First-principles data

formula; space group; functional; computed VBM–CBM gap [eV]; measured
pyrochlore In2Ge2O7; -; r²SCANh; 3.03; In2Ge2O7 (C2/m): band gap 4.43 eV
ordered GeSe0.75S0.25; No. 2; DD-r²SCANH with spin-orbit coupling; 1.47; GeSe0.75S0.25 (alloy, Pnma): band gap 1.27 eV (nanostructure, diffuse reflectance)